Simulation summary

Crystal, Symmetry, Case, Theory, Remark, Calculated energy gap [eV], experiment
BaYSe2F, P4/mmm, -2% biaxial strain in the (001) plane, HSE06, -, 2.32, -
In3Ga5P8, P3m1, -, PBEsol, -, 0.62, -
CsRbBi2S4, C2, -, optB86b-vdW, -, 1.84, -
3R-MoSe₂, No. 160, -, TASK, -, 1.28, "MoSe2 (3-layer polytype, R3m): optical gap 1.51 eV (nanostructure, 2 layers, photoluminescence)"
WMo₂S₂Se₄, No. 8, uniaxial strain ε = -1.2% along [010], HISS+SOC, -, 1.51, -
Ca₂NI, No. 194, "ε_biax = +3% in the (101̄0) plane, all other strains zero", HSE06, -, 3.17, -
Ba3CaTe4, Cmmm, "+2% biaxial strain in the (001) plane, other dimensions held", HSE06, -, 2.33, -
Ar, No. 223, -, RS-DDH, -, 13.94, "Ar (fcc, Fm-3m): band gap 14.2 eV"
Ba2LaRuO6, P-1, -, HSE06, not the ground state, 2.21, -
SrBePH, No. 156, constrained to the CaBePH lattice, LDA, -, 1.04, -
Ga₃TeSe₂, No. 8, -, HSE06+D3(BJ), -, 1.33, -
Sr₂Pt₃Sn, No. 166, -, HSE06, -, 0.00, -